Simulation summary

CoNiAl2 (Cmmm) ((001)-plane biaxial strain: -0.5%) was studied in PBEsol, where its lattice parameter a equals 5.674 angstrom, its b equals 11.42 angstrom, its c-axis length equals 2.830 angstrom, its density equals 6.215 g/cc, its ⟨d_NN⟩ equals 2.455 angstrom and its minimum distance from Al to its nearest neighbors equals 2.450 angstrom. Within PBE, Ga2Al2N3As (P3m1) (uniaxial strain ε = -1% along [11-20]) is found to have a lattice parameter a of 3.316 angstrom, a c-axis length of 11.42 angstrom, a density of 4.764 g/cc, a ⟨d_NN⟩ of 2.010 angstrom, a minimum distance from Ga to its nearest neighbors of 1.991 angstrom and a longest Ga bond length in the first coordination shell of 2.015 angstrom. Within PBE, AlBN2 (R3m) is found to have a lattice parameter a of 2.866 angstrom, a c-axis length of 14.06 angstrom, a density of 3.276 g/cc and a ⟨d_NN⟩ of 1.650 angstrom. Within PBE, MnPt6Ni5 (P4/mmm) ((001)-plane biaxial strain: +1%) is found to have a lattice parameter a of 2.765 angstrom, a c-axis length of 21.55 angstrom, a density of 15.31 g/cc, a ⟨d_NN⟩ of 2.648 angstrom, a minimum distance from Mn to its nearest neighbors of 2.713 angstrom and a longest Mn bond length in the first coordination shell of 2.765 angstrom. Measurements on ZrO2 (monoclinic (baddeleyite), P21/c) find a = 5.145, b = 5.208 Å (on the paper's own axes). Measurements on unstrained ZrO2 (monoclinic, P21/c) find a density of 5.65 g/cm³. Within PBEsol, monoclinic ZrO2 (P21/c) (+1.2% uniaxial strain along [100]) is found to have a lattice parameter a of 5.193 angstrom, a b of 5.190 angstrom, a c-axis length of 5.298 angstrom, a density of 5.822 g/cc, a ⟨d_NN⟩ of 2.087 angstrom and a minimum distance from Zr to its nearest neighbors of 2.054 angstrom. Within PBE, Mn2Ru3Si3 (Pbam) is found to have a lattice parameter a of 5.307 angstrom, a b of 9.951 angstrom and a c-axis length of 3.885 angstrom. Experiment gives SnO2 (P42/mnm) a density of 6.99 g/cm³. Within PBEsol, SnO2 (P6222) is found to have a lattice parameter a of 5.982 angstrom, a c-axis length of 6.593 angstrom, a density of 3.675 g/cc, a ⟨d_NN⟩ of 1.938 angstrom and a smallest separation between any tin atom and another atom of 1.938 angstrom. Within PBEsol, HfZrTi2N4 (Pmmm) (+0.8% biaxial strain in the (010) plane) is found to have a lattice parameter a of 3.133 angstrom, a b of 4.365 angstrom, a c-axis length of 6.270 angstrom, a density of 8.161 g/cc, a ⟨d_NN⟩ of 2.183 angstrom and a minimum distance from Zr to its nearest neighbors of 2.182 angstrom. Experimentally, BaI2 (Pnma) has a = 8.922, b = 5.304, c = 10.695 Å (diffraction, on the paper's own axes). Experimentally, unstrained BaI2 (Pnma) has a density of 5.15 g/cm³ (printed as specific gravity). Within PBE, orthorhombic BaI2 (Pnma) (+0.75% uniaxial strain along [100]) is found to have a lattice parameter a of 9.038 angstrom, a b of 5.409 angstrom, a c-axis length of 10.82 angstrom, a density of 4.911 g/cc, a ⟨d_NN⟩ of 3.543 angstrom and a minimum distance from Ba to its nearest neighbors of 3.522 angstrom. Au3InSb (P2/m) (uniaxial strain ε = -3% along [001]) was studied in PBEsol, where its lattice parameter a equals 5.942 angstrom, its b equals 4.868 angstrom, its c-axis length equals 7.421 angstrom, its density equals 12.82 g/cc, its ⟨d_NN⟩ equals 2.752 angstrom and its minimum distance from In to its nearest neighbors equals 2.716 angstrom. Within PBEsol, BaPbTi2O6 (Pmm2) ((010)-plane biaxial strain: +1.6%) is found to have a lattice parameter a of 3.997 angstrom, a b of 7.774 angstrom, a c-axis length of 4.156 angstrom, a density of 6.896 g/cc, a ⟨d_NN⟩ of 2.039 angstrom and a minimum distance from Pb to its nearest neighbors of 2.501 angstrom. Within PBE, Tm9V4P (P6_3/mmc) is found to have a lattice parameter a of 8.998 angstrom and a c-axis length of 9.534 angstrom.